Calculated properties

- IGZO (InGaZnO4) (R3m, #160), +1% biaxial strain in the (0001) plane: CHGNet 0.3.0 (machine-learned potential) volume 12 Å³/atom
- ordered HgTe0.5S0.5 (P-4m2, #115): PBE volume 32 Å³/atom
- Ni2Sn (P6_3/mmc, #194), at 10 GPa: vdW-DF-cx volume 13 Å³/atom
- α-SnSe (Pnma): LDA volume 25 Å³/atom; vs measured: SnSe (Fm-3m): volume 27.27 Å³/atom (diffraction)
- CdZn2S3 (P3m1, #156), +1.2% biaxial strain in the (0001) plane: LDA volume 20 Å³/atom
- ZrTi2N3 (P2/m), +1.2% uniaxial strain along [010]: PBEsol volume 10 Å³/atom
- Zr3Sc (Pm-3m, #221): revPBE volume 24 Å³/atom
- ordered MoS0.5Se1.5 (P3m1, #156): optB88-vdW volume 21 Å³/atom
- LaNiGa2 (Cmmm, #65), at 6 GPa: PET-OMAD-S (machine-learned potential) volume 18 Å³/atom
- bismuth nickelate (BiNiO3) (R3c, #161), spins alternating (0001) planes: PBE volume 12 Å³/atom
- B2 MgAg (Pm-3m): SevenNet-l3i5 (machine-learned potential) volume 19 Å³/atom; vs measured: volume 18.00 Å³/atom (diffraction)
- cubic Laves phase CaAl2, at 2 GPa: LAK volume 21 Å³/atom; vs measured: CaAl2 (Fd-3m) at ambient pressure: volume 21.49 Å³/atom (diffraction)
- GeSiCSn (Cm, #8), -0.75% biaxial strain in the (001) plane: PBEsol volume 18 Å³/atom
- Ba2SrV6O15 (C2, #5): PBE+U volume 13 Å³/atom
- ordered Mg0.5Zn0.5O (P4/mmm, #123): rigid-ion Morse (force field) volume 9 Å³/atom
- Al3P2As (P3m1), +1% uniaxial strain along [0001]: PBE volume 22 Å³/atom
- cubic barium zirconate, -0.75% biaxial strain in the (001) plane: CHGNet 0.3.0 (machine-learned potential) volume 15 Å³/atom; vs measured: unstrained BaZrO3 (Pm-3m): volume 14.73 Å³/atom (diffraction)
- RuIrCuPt (P4mm): rSCAN volume 14 Å³/atom
- ordered Zr0.25Ti0.75O2 (P1, #1), -0.5% biaxial strain in the (001) plane: PBE volume 12 Å³/atom
- ordered Ga0.5Al0.5Bi (P-4m2, #115): PET-OMAD-S (machine-learned potential) volume 32 Å³/atom
- NiAs-type molybdenum mononitride (P6_3/mmc, #194), -1% uniaxial strain along [1-100]: PET-OMAD-S (machine-learned potential) volume 10 Å³/atom; vs measured: unstrained MoN (P63mc): volume 10.01 Å³/atom (diffraction)
- vanadium pentoxide (V2O5) (I4/mmm, #139), at 8 GPa: PBEsol volume 14 Å³/atom; vs measured: V2O5 (Pmmn) at ambient pressure: volume 12.65 Å³/atom (diffraction)
- Chevrel phase LuMo6S8, -1.2% biaxial strain in the (0001) plane: LDA volume 17 Å³/atom
- Ni4B3 (C2/c, #15), -1% biaxial strain in the (001) plane: MACE-MPA-0 (machine-learned potential) volume 8 Å³/atom; vs measured: unstrained Ni4B3 (C2/c): volume 8.52 Å³/atom (diffraction)
- YLuB4C4 (P4/m): r2SCAN volume 10 Å³/atom
- CrNbN2 (P4/mmm, #123), spins alternating (110) planes: PBEsol volume 10 Å³/atom
- ReMoO6 (P4/mmm, #123): PET-OMat-S (machine-learned potential) volume 14 Å³/atom
- B1 magnesium sulfide, +1.5% biaxial strain in the (001) plane: PBE volume 18 Å³/atom; vs measured: unstrained MgS (Fm-3m): volume 17.61 Å³/atom (diffraction)
- NiAs-type PtSn (P6_3/mmc, #194), -1% uniaxial strain along [1-100]: PBEsol volume 20 Å³/atom; vs measured: unstrained PtSn (P63/mmc): volume 19.81 Å³/atom (diffraction)
- gallium nitride (GaN) (Fmm2, #42): LDA volume 13 Å³/atom; vs measured: GaN (P63mc): volume 11.52 Å³/atom (diffraction)
- PbSi2C2Sn (P3m1, #156): PBEsol volume 17 Å³/atom
- Zn2VAsO7 (Cm, #8): PBE+U volume 12 Å³/atom